Calculated properties

At the PBEsol level, CaF2 in Pnnm (remark: without LO-TO splitting) shows a highest zone-center phonon frequency of 428 cm⁻¹. As measured, CaF2 (fluorite, Fm-3m) has a highest zone-centre phonon of 323 cm⁻¹ (single crystal, 300 K, Raman spectroscopy).
At the HSE06 level, Ni2CuPb in I4/mmm (remark: without LO-TO splitting) shows a highest zone-center phonon frequency of 209 cm⁻¹.
At the r2SCAN level, rubidium magnesium thallium fluoride (RbMgTlF4) in I4mm, #107 ((001)-plane biaxial strain: -2.4%) (remark: without LO-TO splitting) shows a highest zone-center phonon frequency of 517 cm⁻¹.
At the PBEsol level, intermetallic CaLaPdCu in Amm2, #38 (remark: without LO-TO splitting) shows a highest zone-center phonon frequency of 183 cm⁻¹.
According to MACE-MPA-0 (machine-learned potential), Cd4SnSiO8 in I-4, #82 (remark: without LO-TO splitting) has a highest zone-center phonon frequency of 797 cm⁻¹.
At the MACE-MPA-0 (machine-learned potential) level, MgSnSiO5 in Cc, #9 (remark: without LO-TO splitting) shows a highest zone-center phonon frequency of 933 cm⁻¹.
According to HSE06, CaNi2Si2N in I4/mmm, #139 (remark: without LO-TO splitting) has a highest zone-center phonon frequency of 963 cm⁻¹.
According to rVV10, MgGeSe2 in P6_3mc, #186 (constrained to the MgGeS2 lattice) (remark: without LO-TO splitting) has a highest zone-center phonon frequency of 376 cm⁻¹.
At the PBEsol level, intermetallic Mn2Fe2PdPt in P2/m, #10 (remark: not the ground state; without LO-TO splitting) shows a highest zone-center phonon frequency of 302 cm⁻¹.
At the HSE06 level, intermetallic VWPt6 in P-6m2, #187 (remark: without LO-TO splitting) shows a highest zone-center phonon frequency of 209 cm⁻¹.
According to MACE-MPA-0 (machine-learned potential), zinc orthosilicate in I-42m, #121 (remark: without LO-TO splitting) has a highest zone-center phonon frequency of 855 cm⁻¹.
According to HSE06, Ti2SiC in P4/mmm, #123 (-0.5% uniaxial strain parallel to [100]) (remark: without LO-TO splitting) has a highest zone-center phonon frequency of 563 cm⁻¹.
According to HSE06, strontium manganese fluoride (SrMnF6) in R-3m, #166 (remark: without LO-TO splitting) has a highest zone-center phonon frequency of 635 cm⁻¹.
At the PBEsol level, intermetallic InMnSn in P4/nmm, #129 (remark: without LO-TO splitting) shows a highest zone-center phonon frequency of 210 cm⁻¹.
According to HSE06, intermetallic IrRhCdPb in F-43m, #216 (remark: without LO-TO splitting) has a highest zone-center phonon frequency of 163 cm⁻¹.
According to LDA, Ga4SnSb2Se in I-42m (remark: without LO-TO splitting) has a highest zone-center phonon frequency of 235 cm⁻¹.